DFT results

HSE06+D3 gives cinnabar-type HgO (uniaxial strain ∥ [11-20]: +2%, transverse dimensions constant) (remark: doubtful) a hole effective mass m_h* harmonically averaged over directions of 1.662 m_e.

When unstrained Ta2O5 (Pmmm) is measured, the volume is 12.73 Å³/atom (diffraction). HSE predicts that B-Ta2O5 (under biaxial strain of -2% in the (100) plane) has a mean atomic volume of 11.7 Å3/atom.